First-principles data

formula  symmetry  case  functional  remark  work function φ [eV]  lab value
(11-20) WC-type NbN surface  -  8.8-Å-thick slab  PBE  -  4.07  NbN (phase not stated): work function 3.92 eV
WMoSi4  Cmmm  (100) surface, 6.8 Å film  PBE  -  4.25  -
ZrTiCS  R3m  (11-20) surface, 6.7 Å film  PBE  -  3.45  -
PtGa  -  (001) film, about 8 Å thick, with Co for the outermost Pt  r2SCAN  doubtful  4.72  -
(010) SnSi₃CGe₃ surface  Cm  9.6-Å-thick slab  PBEsol  -  4.66  -
Bi2Te3-type In₂Te₃  -  freestanding sheet, 3 ML  revPBE+D3(BJ)  -  5.12  -
RuCoGeSi  -  slab cut parallel to the (100) plane, ≈14-Å-thick layer with the outermost Ge substituted by Pb, indices in the ordered crystal's lattice basis  PBEsol  -  3.92  -
NbWGe2Si2  C2/m  (100) surface, 8.1 Å film  PBEsol  -  4.29  -
Fe3Co2Ni  P-3m1  (11-20) surface, 8.0 Å film  PBE  -  4.78  -
(100) ordered Sn₀.₅Ge₀.₅ surface  Fmmm  11.0-Å-thick slab  PBE  -  4.10  -
PdCdO3  Cc  (010) surface, 14.2 Å film  PBE  -  6.13  -
(010) MnP-type PdSi surface  -  3.5-Å-thick slab  PBEsol  -  4.67  -
NbW₂S₆  Cm  freestanding sheet, 2 ML  r²SCAN+rVV10  -  5.98  -
(100) RuAl₂ surface  I4/mmm  12.5-Å-thick slab  HSE06  -  4.15  -
MoSe₂  -  freestanding sheet  PBEsol  -  5.07  -
(100) TiVO₄ surface  I-4m2  5.7-Å-thick slab  PBEsol  -  4.65  -
La2Co3  Cmce  (110) surface, 8.5 Å film  PBEsol  -  3.06  -
(001) pyrite-type NiP₂ surface  -  13.5-Å-thick slab  WC  -  4.98  -
(111) Pd surface  -  20.1-Å-thick slab  PBEsol  -  5.41  work function 5.67 eV ((111) face, from a review of measurements)
TiZrNTe₂  -  freestanding sheet  PBEsol  doubtful  4.46  -
(010) CrAlB₃ surface  Cm  5.9-Å-thick slab  PBEsol  doubtful  4.35  -
(100) Cr₂Tl surface  I4/mmm  7.6-Å-thick slab  r2SCAN  doubtful  3.97  -
γ-MoC  P-6m2  (11-20) surface, 10.2 Å film  r2SCAN  -  4.21  MoC (phase not stated): work function 3.8 eV
(10-10) Al₂Cu surface  P-3m1  10.0-Å-thick slab  PBEsol  -  4.08  -